First-principles data

| compound | symmetry | system | measured | theory | remark | maximum zone-center phonon frequency (no LO-TO splitting) [1/cm] |
|---|---|---|---|---|---|---|
| hexagonal CdTe | P6₃mc, hexagonal | - | CdTe (F-43m): highest zone-centre phonon = 141 cm⁻¹ (Raman scattering) | MACE-MPA-0 (machine-learned potential) | without LO-TO splitting | 131 |
| SnSi3C4 | Cm | - | - | PBEsol | without LO-TO splitting | 828 |
| ScFeLa₂O₆ | P4/mmm, tetragonal | - | - | CHGNet 0.3.0 (machine-learned potential) | without LO-TO splitting | 802 |
| TaS₂ | - | 2D slab | - | PET-MAD-S 1.6 (machine-learned potential) | without LO-TO splitting | 363 |
| Cu₂O | Pn-3m, cubic | biaxially strained by +1.2% in the (001) plane | unstrained Cu2O (Pn-3m): highest zone-centre phonon = 79 meV (Γ4- (Γ15-) mode) | MACE-MPA-0 (machine-learned potential) | without LO-TO splitting | 594 |
| WMoRu3Co3 | Pm | - | - | SevenNet-l3i5 (machine-learned potential) | without LO-TO splitting | 259 |
| CuPt-ordered Ga₂PAs | - | - | - | MACE-MPA-0 (machine-learned potential) | without LO-TO splitting | 335 |
| AlGa | P4/mmm | at 4 GPa | - | rVV10 | without LO-TO splitting | 254 |
| RuPtGeSi | Pmc2₁, orthorhombic | - | - | SevenNet-0 (machine-learned potential) | without LO-TO splitting | 328 |
| HfSnSi2O8 | I-4m2 | - | - | PBE | without LO-TO splitting | 969 |
| w-BN | - | at 8 gigapascals | BN (hexagonal, P63/mmc) at ambient pressure: highest zone-centre phonon = 1370 cm⁻¹ (Lorentz oscillator parameters from literature infrared data) | PBE | without LO-TO splitting | 1129 |
| Nb₂SrPbO₆ | I-42m, tetragonal | - | - | MACE-MPA-0 (machine-learned potential) | without LO-TO splitting | 596 |
| CuAu₂Pd₂Co | Pm, monoclinic | - | - | EAM (force field) | without LO-TO splitting | 219 |
| Sn₂Cd₂STe₃ | Pmmm, orthorhombic | - | - | PET-MAD-S 1.6 (machine-learned potential) | without LO-TO splitting | 156 |
| Sn₃La | Pm-3m, cubic | with the lattice vectors of LaPb₃ | - | MACE-MPA-0 (machine-learned potential) | without LO-TO splitting | 98 |
| In₃SbP₂ | I-4m2, tetragonal | - | In3SbP2 (alloy, F-43m): highest zone-centre phonon = 295 cm⁻¹ (film, room-temperature Raman scattering) | PET-OMat-S (machine-learned potential) | without LO-TO splitting | 282 |
| HfAl₂BaO₆ | P4/mmm, tetragonal | at 10 gigapascals | - | PET-MAD-S 1.6 (machine-learned potential) | without LO-TO splitting | 921 |
| ZnHgSSe | P3m1, trigonal | - | - | RPBE | without LO-TO splitting | 263 |
| Rh2O3 | R-3c | -0.8% biaxial strain in the (0001) plane | - | PBE | without LO-TO splitting | 597 |
| Co₃Ir₂Si₁₀ | R-3m, rhombohedral | - | - | PET-OMat-S (machine-learned potential) | without LO-TO splitting | 361 |
| Cu₂AgIr | Pmm2, orthorhombic | - | - | PET-OMat-S (machine-learned potential) | without LO-TO splitting | 223 |
| L10 PdFe | - | - | - | PBEsol | without LO-TO splitting | 250 |
| Pd₅Ca | P6/mmm, hexagonal | biaxially strained by -1.6% in the (0001) plane | - | PBEsol | without LO-TO splitting | 306 |
| BiSbTe₃ | - | 2D slab | - | vdW-DF-cx | without LO-TO splitting | 171 |
| PbAu₂ | Fd-3m, cubic | +3.6% equibiaxial strain in (110), other strain components zero | - | SevenNet-0 (machine-learned potential) | without LO-TO splitting | 120 |
| Mo₅Ru₃ | C2/m, monoclinic | - | - | PET-MAD-S 1.6 (machine-learned potential) | without LO-TO splitting | 246 |
| SnVO₄ | Pnc2, orthorhombic | - | - | PET-OMat-S (machine-learned potential) | without LO-TO splitting | 713 |
| Co₆TaNb | P4/mmm, tetragonal | - | - | SevenNet-l3i5 (machine-learned potential) | without LO-TO splitting | 269 |
| CuBi | P6₃/mmc, hexagonal | - | - | MACE-MPA-0 (machine-learned potential) | without LO-TO splitting | 164 |
| SnSiO₄ | Cmmm, orthorhombic | - | - | PET-OMat-S (machine-learned potential) | without LO-TO splitting | 794 |
| α-quartz SiO₂ | P3₂21, trigonal | +3% [1-100] uniaxial strain | unstrained SiO2 (P3221): highest zone-centre phonon = 1157 cm⁻¹ (1.5 K, infrared reflectivity fit) | r2SCAN | without LO-TO splitting | 1167 |
| WNb₆C₂O₅ | P3m1, trigonal | - | - | PET-OMAD-S (machine-learned potential) | without LO-TO splitting | 669 |